When stannite Cu2CdSiTe4 in No. 121 is calculated with DFT-HSE06, the calculated minimum direct band gap is 1.266 eV. When BaPb2C2O6F2 in R-3m is calculated with HSE06@PBE, the calculated minimum direct band gap is 5.335 eV. When Ba2TiSnO6 in No. 38 (+1.6% uniaxial strain along [001]) is calculated with PET-MAD-S 1.6 (machine-learned potential), the E_strained − E_unstrained is 2.153 meV atom⁻¹ and the σ_uniaxial (tensile > 0) is 3.147 GPa. When WTeS6 in No. 148 is calculated with DFT-PBE, the calculated band gap Eg is 0.00 eV. We ran DFT-PBEsol on NbC in P-6m2 (on the lattice of WC) and found that its density of states within about 0.2 eV of the Fermi energy is 0.675 states/eV per atom and its mean Fermi velocity ⟨vF⟩ is 4.350 10⁵ m/s. We ran HSE06@PBE on MoWO6 in No. 123 and found that its calculated band gap Eg is 1.77 eV. We ran PW91 on Ag3Cu3Sn2 in No. 6 (+4.5% shear strain between [010] and [100]) and found that its density of states within about 0.2 eV of the Fermi energy is 0.287 states/eV per atom. When InGe2NbO6 in P4/mmm is calculated with DFT-PBE, the effective mass of electrons is 0.26 m0. We ran DFT-r2SCAN on NaLiS in No. 194 and found that its stiffness matrix element C33 is 34.59 GPa, its stiffness matrix element C44 is 26.05 GPa, its polycrystalline Poisson's ratio ν (Hill average) is 0.211, its longitudinal sound velocity vl (polycrystalline) is 5.896 km/s, its shear sound speed (polycrystalline) is 3.568 km/s and its Debye temperature (elastic) is 450.6 K. When SiGe in No. 156 is calculated with DFT (LDA), the volume per atom is 20.6 Å³ per atom. When Ge2Sb2Te5 in Cm (+3% uniaxial strain along [001]) is calculated with DFT-r2SCAN, the calculated minimum direct band gap is 0.181 eV. In experiments on unstrained Ge2Sb2Te5 (alloy, P-3m1), the optical gap is 0.5 eV (optical absorption edge). We ran DFT-PBE on TaVC2 in No. 187 (+2% uniaxial strain along [0001]) and found that its volume per atom is 10.2 Å³ per atom. We ran DFT-PBEsol on MgZr2N3Cl in No. 123 and found that its ΔHf is -1.51 eV per atom. When Th2AlH4 in I4/mcm is calculated with MACE-MPA-0 (machine-learned potential), the stiffness matrix element C44 is 59.40 GPa, the polycrystalline Poisson's ratio ν (Hill average) is 0.248, the longitudinal sound velocity vl (polycrystalline) is 4.530 km/s, the shear sound speed (polycrystalline) is 2.622 km/s and the Debye temperature (elastic) is 363.6 K. When SbTe in No. 194 (started as NiAs type) is calculated with DFT-r2SCAN (remark: doubtful: it includes the strain energy of another functional's geometry), the relative energy vs. the P-3m1 polymorph is 230.8 meV atom⁻¹. When FeCo2Ni in No. 123 is calculated with DFT-PBEsol, the a-axis length is 3.475 angstrom, the cell parameter along the c axis is 3.498 angstrom, the mass density is 9.137 g/cc and the mean NN distance is 2.457 angstrom. When Pb2Hf2N3F3 in No. 47 (at 4 GPa) is calculated with DFT-PBE, the volume per atom is 14.7 Å³ per atom. We ran DFT-PBE on aluminum arsenate in No. 82 and found that its stiffness matrix element C33 is 49.23 GPa, its stiffness matrix element C44 is 18.63 GPa, its polycrystalline Poisson's ratio ν (Hill average) is 0.185, its longitudinal sound velocity vl (polycrystalline) is 4.197 km/s, its shear sound speed (polycrystalline) is 2.608 km/s and its Debye temperature (elastic) is 335.5 K. When MoW3 in No. 225 is calculated with DFT-r2SCAN (remark: without LO-TO splitting), the highest Γ-point phonon frequency is 223 cm-1. We ran DFT-r2SCAN on ZrNbN2 in Imma (remark: doubtful) and found that its total energy with respect to the P4/mmm-ordered phase is -12.59 meV atom⁻¹. We ran optB88-vdW on fluorite-type silica in No. 225 and found that its calculated band gap Eg is 1.76 eV. Measurements on SiO2 (quartz, P3121) find a band gap of 9.0 eV (approximate). When cubic spinel cobalt ferrite is calculated with DFT-HSE06, the calculated band gap Eg is 2.18 eV. When Ti2Cl3Br3 in Pm is calculated with PBE+D3(BJ), the ΔHf is -1.59 eV per atom. When Na2TaNbO6 in No. 25 is calculated with SevenNet-0 (machine-learned potential), the volume per atom is 12.9 Å³ per atom.